Formula, Symmetry, System, Theory, Result, experimental value
titanium dioxide, Fd-3m, (001) plane strained biaxially by +1.5%, DFT (PBE), "energy relative to the unstrained cell 2.035 meV/atom; mean in-plane stress, positive in tension 0.923 GPa", -
Fe3Sn, Fm-3m, -, MS2, magnetic moment 1.67 μB/atom, "Fe3Sn (P63/mmc): saturation moment per atom 1.7 μB (single crystal, 2 K, SQUID magnetometry)"